Formula  Space group  Method  Result  measured
monoclinic Fr$_3$P$_2$  C2/c, No. 15  r²SCAN+rVV10  worst-axis resistivity scaling figure of merit ρ$_0$ × λ 145 ×10⁻¹⁶ Ω m²; degree of transport spin polarisation -100 %  -
monoclinic WSrN$_3$  C2/m, No. 12  r2SCAN  second-order elastic constant C$_{46}$ 27.3 GPa  -
monoclinic Zn$_2$TeO$_5$  C2/c, No. 15  r2SCAN  energy separation between the two highest valence bands 0.22 eV  -
K3PO4·7H2O  P21  r2SCAN  formation energy -1.44 eV per atom  -
tetragonal Ni$_4$LaSi$_2$  I4/mcm, No. 140  r2SCAN  shear modulus μ 42.6 GPa; Young's modulus E 117 GPa; Poisson's ratio σ 0.38; ρ$_{calc}$ 7.33 g/cm^3; bulk modulus (K) 159 GPa; A^U 0.72  -
cubic InCuRhMg  F-43m, No. 216  r2SCAN  formation energy -0.33 eV per atom  -
CoRh2Al4  P4/mmm  r2SCAN  n(Co 3d) per atom summed over filled states 8.0; E$_F$-referenced center of mass of the occupied Co 3d partial DOS -2.08 eV; n(Rh 4d) per atom summed over filled states 8.6; E$_F$-referenced center of mass of the occupied Rh 4d partial DOS -3.31 eV; n(Al 3p) per atom summed over filled states 2.1; E$_F$-referenced center of mass of the occupied Al 3p partial DOS -4.07 eV  -
monoclinic ThBaTl$_2$Se$_4$  P2/m, No. 10  r²SCAN+rVV10  electron DOS mass m$_{de}$ 3.1 m_0; N$_c$ at 300 K 1.4e+20 cm⁻³; splitting between the lowest and second-lowest conduction bands 0.20 eV; m$_h$* 0.41 m_0; density of states effective mass of holes 0.42 m_0; valence band effective density of states N$_v$ at 300 K 6.9e+18 cm⁻³  -
CH2ClF  P21  r²SCAN+rVV10  electron band mass 4.00 m_0  -
NiRh9Pt2  P4/mmm  r2SCAN  net magnetization 0.25 T; electron spin polarisation at ε$_F$ -5 %  -
rhombohedral Cu$_2$MgBa  R-3m, No. 166  r2SCAN  average Ba Bader charge 1.11 e; average Mg Bader charge 1.34 e; average Cu Bader charge -1.23 e  -
rhombohedral NiRbPO$_4$  R-3, No. 148  r²SCAN+U  net spin moment 0.00 μB/atom  -
Y2MnO2Se2  Cmc21, orthorhombic  r2SCAN  calculated band gap 1.63 eV  -
triclinic C$_{15}$H$_{12}$BF$_4$N$_3$O  P-1, No. 2  r²SCAN+SOC  spin-splitting energy ΔE (VB) 0.00 meV; valence-band linear Rashba/Dresselhaus spin-splitting coefficient 0.00 eV Å; spin-splitting energy ΔE (CB) 0.00 meV; spin-splitting coefficient α for conduction electrons 0.00 eV Å  -
CaPd2Al9  I41/amd  r2SCAN  imaginary dielectric function ε$_2$ (interband only) at 0.5 eV 129; imaginary dielectric function ε$_2$ (interband only) at 0.75 eV 98; imaginary dielectric function ε$_2$ (interband only) at 1 eV 65; imaginary dielectric function ε$_2$ (interband only) at 1.25 eV 48; imaginary dielectric function ε$_2$ (interband only) at 1.5 eV 39; imaginary dielectric function ε$_2$ (interband only) at 2 eV 28  -
tetragonal ordered YNi$_2$Ga$_{1.5}$Al$_{0.5}$  P-4m2, No. 115  r2SCAN  net spin moment 0.00 μB/atom  -
tetragonal RuNbLaGe$_2$  I-4m2, No. 119  r2SCAN  imaginary dielectric function ε$_2$ (interband only) at 0.5 eV 36; imaginary dielectric function ε$_2$ (interband only) at 0.75 eV 34; imaginary dielectric function ε$_2$ (interband only) at 1 eV 29; imaginary dielectric function ε$_2$ (interband only) at 1.25 eV 22; imaginary dielectric function ε$_2$ (interband only) at 1.5 eV 21; imaginary dielectric function ε$_2$ (interband only) at 2 eV 19  -
GaGeO3  P-31m  r2SCAN  magnitude of C$_Q$(Ge) 34.7 MHz; highest Ge NQR frequency 5.79 MHz; main component V$_{zz}$ of the EFG tensor at O 10.0 ×10²¹ V/m²; η of the EFG at O 0.76; magnitude of C$_Q$(O) 6.22 MHz; highest O NQR frequency 1.71 MHz  -
HgAsP  C2  r²SCAN+rVV10  minimum P–P interatomic distance 2.25 Å; As–P nearest-neighbor distance 2.37 Å; minimum Hg–Hg interatomic distance 2.79 Å  -
orthorhombic HfMnCsS$_3$  Cmcm, No. 63  r2SCAN  net spin moment 0.67 μB/atom  -
rhombohedral BaYB$_2$O$_6$  R-3, No. 148  r2SCAN  spectral position of the reflectivity minimum 580 nm; R at the reflectance dip 2 %  -
Ba2CaSe3  P-3m1  r²SCAN+rVV10  average Ba Bader charge 1.42 e; average Ca Bader charge 1.52 e; average Se Bader charge -1.46 e  -
α-ferric oxide  -  r²SCAN+U  bulk modulus B 215 GPa  bulk modulus = 207 GPa (corundum type (alpha), single crystal, single-crystal XRD compression)
orthorhombic La$_3$AsS$_2$  Immm, No. 71  r²SCAN+rVV10  calculated band gap 0.00 eV  -